[rev-vdW-DF2] AlGeTe3 in P-31m: mean atomic volume = 30 Å³/atom
[PBEsol] BaMnOsO6 in P312: mean atomic volume = 14 Å³/atom
[PET-OMat-S+D3(BJ) (machine-learned potential)] AuCs3Ge4 in Pmmn: mean atomic volume = 36 Å³/atom [measured: volume = 35.69 Å³/atom (diffraction)]
[r2SCAN+SOC] Zr2WSi2 in P4/mbm: mean atomic volume = 17 Å³/atom
[MACE-MPA-0 (machine-learned potential)] LaTeSe2O in P4/nmm: mean atomic volume = 24 Å³/atom
[r2SCAN] ordered Cs0.5Rb1.5IrSb2 in Amm2: mean atomic volume = 39 Å³/atom
[SevenNet-0 (machine-learned potential)] Sn2Rh2U in I4/mmm (remark: not the ground state): mean atomic volume = 22 Å³/atom
[EAM (force field)] TiMo7 in Cmmm, -2% biaxial strain in the (100) plane: mean atomic volume = 15 Å³/atom
[r2SCAN] CuZnGa2In2O8 in Pm: mean atomic volume = 12 Å³/atom
[PBEsol] MnCa2O3 in Immm, uniaxial strain ∥ [010]: +1.2%: mean atomic volume = 13 Å³/atom
[LDA] LiScO2 in P63/mmc: mean atomic volume = 12 Å³/atom
[PET-OMat-S (machine-learned potential)] Si3CoPt4 in C2/m: mean atomic volume = 14 Å³/atom
[r2SCAN] AlIn5P4Sb2 in Pmm2: mean atomic volume = 28 Å³/atom
[MACE-MPA-0 (machine-learned potential)] FeCoMn in Pnma, +1% uniaxial strain along [010]: mean atomic volume = 11 Å³/atom
[MS1] ordered Sn0.5Ge1.5C3 in I-4m2: mean atomic volume = 11 Å³/atom
[PET-MAD-S 1.6 (machine-learned potential)] SnHgS2 in R-3m, at 1.5 GPa: mean atomic volume = 22 Å³/atom